Computed values

| Formula | Symmetry | Case | measured | Method | Cell volume per atom [Å3/atom] |
|---|---|---|---|---|---|
| Ta2O5 | I4/mmm | - | Ta2O5 (Pmmm): volume 12.73 Å³/atom (diffraction) | MACE-MPA-0+D3(BJ) (machine-learned potential) | 19 |
| W3Ag intermetallic | P2/m | P = 5 GPa | - | EAM (force field) | 16 |
| BaPbSn2O6 (barium lead tin oxide) | P4/mmm | +0.5% axial strain in the [100] direction | - | SevenNet-l3i5 (machine-learned potential) | 14 |
| ordered In0.5Ga0.5P0.25As0.75 | Pm | - | - | GGA-PBEsol | 25 |